Simulation summary

formula	symmetry	system	lab value	functional	result
barium magnesium tantalum oxide Ba<sub>3</sub>MgTa<sub>2</sub>O<sub>9</sub>	P-3m1	at p = 9 GPa	Ba3MgTa2O9 (P-3m1) at ambient pressure: volume 13.65 Å³/atom (diffraction)	HSE06	average volume per atom 12.9 Å^3/atom
barium aluminum hafnium oxide BaAl<sub>2</sub>Hf<sub>2</sub>O<sub>8</sub>	P-3	-	-	PBEsol	bulk modulus K 73 GPa
ordered Zn<sub>0.25</sub>Hg<sub>0.75</sub>P<sub>2</sub>	C2/m	-	-	r2SCAN+D3(BJ)	shortest bond length from Hg to its first coordination sphere 2.473 Å; maximum distance from Hg to its first-shell neighbors 2.486 Å
MgRh<sub>4</sub>Al<sub>3</sub> intermetallic	Cmmm	-	-	r2SCAN	density 7.961 g/cm^3; average nearest-neighbor distance 2.578 Å
Zr4P3O	Cmmm	-	-	SevenNet-l3i5 (machine-learned potential)	min. optical phonon freq. at Γ (imag. as negative) -156.8 cm-1
Al<sub>3</sub>As<sub>2</sub>P	P-3m1	-	-	PET-OMAD-S (machine-learned potential)	bulk modulus K 94 GPa
niobium manganese gallium carbide NbMn<sub>3</sub>Ga<sub>2</sub>C<sub>2</sub>	P3m1	AFM stacking of FM (11-20) layers	-	r2SCAN	computed VBM–CBM gap 0.00 eV
Ni5Au2Sn	I4/mmm	-	-	v2-sregTM	computed VBM–CBM gap 0.00 eV
La2InGaC2O2	P3m1	-	-	SevenNet-0+D3(BJ) (machine-learned potential)	average volume per atom 16.3 Å^3/atom
C<sub>3</sub>Mn<sub>4</sub>O	Cmmm	-	-	PBEsol	longitudinal sound velocity v<sub>l</sub> (polycrystalline) 8.093 km s⁻¹; v<sub>t</sub> (polycrystal) 4.419 km s⁻¹; Θ<sub>D</sub> (elastic) 719.9 K
GeIBr2	C2/m	-	-	DD-r2SCANH	computed VBM–CBM gap 4.45 eV
Ta<sub>5</sub>Mn<sub>4</sub>Ni intermetallic	P4/mmm	+3% biaxial strain parallel to (001)	-	r2SCAN	strain energy 31.91 meV atom⁻¹; average in-plane stress (tensile positive) 12.04 GPa